DFT results

Q: What does DFT-PBEsol give for a film, in (10-10) orientation, of Cs2CaCdI6 (thickness of about 7 Å, with substitution of the outermost I by Br)?
A: The CBM depth below vacuum is 2.65 eV.

Q: What does DFT-PBEsol give for neutral C_N in tetragonal Hf4TiCN4 (I4/m) (30-atom host supercell)?
A: The density of electronic states g(E) within roughly 0.4 eV on either side of the Fermi level is 0.295 states/eV per atom.

Task: estimate the DFT-PBEsol result for BaIrAl4 (Pmma).
Answer: cell volume per atom 20.8 A^3/atom

Task: estimate the vdW-DF2 result for Ga_Zn in trigonal BaLaZn2Si2 (P-3m1) (1 of 8 replaced) (remark: doubtful: it includes the strain energy of another functional's geometry).
Answer: substitution energy -0.01 eV

Q: What does r2SCAN+D3(BJ) give for neutral V_P (site 3 of 3) in orthorhombic In6NP5 (Pmm2) (24-atom supercell, referenced to the pure elements)?
A: The formation enthalpy is 2.56 eV.

Task: estimate the DFT (LDA) result for orthorhombic CdZn3Se2Te2 (Amm2) (remark: doubtful: it includes the strain energy of another functional's geometry).
Answer: formation enthalpy -0.48 eV/atom

Q: What does DFT-PBEsol give for Fe2Co3Pd3 (P-1)?
A: The density of electronic states g(E) within roughly 0.4 eV on either side of the Fermi level is 1.049 states/eV per atom, the spin polarization near E_F is -65.65 % and the maximum spin magnetic moment on a single atom is 2.777 μ_B.

Task: estimate the DFT-r2SCAN result for InSiCN (P3m1).
Answer: cell volume per atom 12.6 A^3/atom

Q: What does DFT-HSE06 give for Ag2CuAl4 (Imm2) (remark: doubtful: it includes the strain energy of another functional's geometry)?
A: The formation enthalpy is -0.01 eV/atom.

Task: estimate the DFT-PBEsol result for neutral V_Y (next to 3 Si and 3 Te) in triclinic Y6Si2AsTe3 (P-1) (36-atom supercell, referenced to the pure elements).
Answer: formation enthalpy 4.59 eV

Q: What does LDA (VWN) give for L12 TiAl3?
A: The density of electronic states g(E) within roughly 0.2 eV on either side of the Fermi level is 0.605 states/eV per atom and the mean carrier speed at the Fermi energy is 5.020 10⁵ m/s.

Q: What does DFT (LDA) give for cubic MnAl (Pm-3m)?
A: The density of electronic states g(E) within roughly 0.4 eV on either side of the Fermi level is 0.987 states/eV per atom, the spin polarization near E_F is -76.17 % and the maximum spin magnetic moment on a single atom is 1.692 μ_B.
In the lab, MnAl (τ, P4/mmm) shows an ordered moment of 1.94 μB (for Mn).

Task: estimate the DFT-PBEsol result for Hf substituting for Ir in fcc Ir (Fm-3m) (1 in 27).
Answer: density of electronic states g(E) within roughly 0.4 eV on either side of the Fermi level 0.891 states/eV per atom

Q: What does DFT-r2SCAN give for I_Te (6-fold site) in rhombohedral GeAs2Te4 (R-3m) (1 of 16 replaced) (remark: doubtful: it includes the strain energy of another functional's geometry)?
A: The substitution energy is 0.23 eV.

Q: What does DFT-PBEsol give for the (10-10) surface plane of hexagonal NaICl2 (P63/mmc) (7.6-Å-thick slab)?
A: The CBM depth below vacuum is 4.59 eV.

Q: What does DFT-r2SCAN give for the (100) surface plane of orthorhombic Cd3SSeTe (Imm2) (4.4-Å-thick slab)?
A: The CBM depth below vacuum is 3.59 eV.

Task: estimate the DFT-r2SCAN result for Co substituting for Cu in NbWMoCu (F-43m) (1 in 8) (remark: doubtful: the moment doesn't fit the electron count, so bands are partly filled on this k-mesh).
Answer: M_tot per cell 1.165 μ_B and maximum spin magnetic moment on a single atom 1.730 μ_B

Q: What does MGGAC give for monoclinic Sc4CNSe2 (P2/m)?
A: The calculated band-gap energy is 0.00 eV.

Q: What does DFT-HSE06 give for Ag_Sn (3-fold site) in trigonal Sn2Ge4SeTe5 (P3m1) (1 of 6 replaced)?
A: The calculated largest spacing between adjacent energy levels near the Fermi level is 0.268 eV and the calculated energy of the lowest unoccupied state relative to the highest occupied state is 0.000 eV.

Q: What does DFT-r2SCAN give for rhombohedral BaSb2AlGaO7 (R3)?
A: The directional harmonic mean hole mass ⟨1/m_h*⟩⁻¹ is 1.540 m_0 and the E_mix (ref. BaSb2Al2O7 and BaSb2Ga2O7, both R32) is -0.120 meV per atom.

Task: estimate the PBEsol+DMFT result for a neutral Sr vacancy (site 2 of 2) in Sr4FeSbO8 (Cmmm) (28-atom cell) (remark: not the ground state).
Answer: largest long-lived d-shell local moment in the paramagnetic state 3.863 μ_B and largest equal-time local magnetic moment of any d shell 3.979 μ_B

Q: What does optB86b-vdW give for Au substituting for Pt (9-fold site) in LaPt3B (P4mm) (16.7% Au)?
A: The density of electronic states g(E) within roughly 0.4 eV on either side of the Fermi level is 0.410 states/eV per atom.

Q: What does DFT-r2SCAN give for YFe6Si6 (P6/mmm)?
A: The cell length a is 4.955 Å and the c-axis lattice parameter is 7.916 Å.

Q: What does DFT-HSE06 give for a neutral Zn-on-Pd antisite in SrPdZnGe2 (I-4m2) (25-atom cell)?
A: The density of electronic states g(E) within roughly 0.4 eV on either side of the Fermi level is 0.256 states/eV per atom.

Task: estimate the DFT-r2SCAN result for Cd2ZnWO6 (P21/c).
Answer: cell length a 5.363 Å, b lattice parameter 5.501 Å and c-axis lattice parameter 9.436 Å

Task: estimate the DFT-HSE06 result for Na2GeSe3 (P21/c).
Answer: cell length a 7.196 Å, b lattice parameter 16.33 Å and c-axis lattice parameter 6.090 Å
In experiments on it, a = 7.097, b = 16.068, c = 6.073 Å (X-ray diffraction, on the paper's own axes).

Task: estimate the AM05 result for neutral V_Cu in tetragonal NiCu2Al4 (I4/mmm) (28-atom host supercell).
Answer: density of electronic states g(E) within roughly 0.4 eV on either side of the Fermi level 0.267 states/eV per atom

Task: estimate the BEEF-vdW result for the (100) surface of CeRh2B2C (I4/mmm) (7.6 Å film) (remark: doubtful: it includes the strain energy of another functional's geometry).
Answer: surface energy 1.98 J/m2

Q: What does r2SCAN-L give for Mo_Sc in cubic ScN (1 of 16 replaced)?
A: The calculated largest spacing between adjacent energy levels near the Fermi level is 0.258 eV and the calculated energy of the lowest unoccupied state relative to the highest occupied state is 0.000 eV.
As measured, undoped ScN (Fm-3m) has a band gap of 0.9 eV.

Q: What does DFT-HSE06 give for Co_Ag in monoclinic ScAgSn2Se4 (P2/m) (1 of 4 replaced)?
A: The M_tot per cell is 2 μ_B and the maximum spin magnetic moment on a single atom is 1.959 μ_B.

Task: estimate the HISS result for the (11-20) surface of Sr6Pt2Au (P-31m) (3.7 Å film) (remark: doubtful: it includes the strain energy of another functional's geometry).
Answer: surface energy 0.61 J/m2

Q: What does HISS give for a (001) film of Sr2Sn (about 10 Å thick, with Eu for the outermost Sr)?
A: The calculated band-gap energy is 0.52 eV.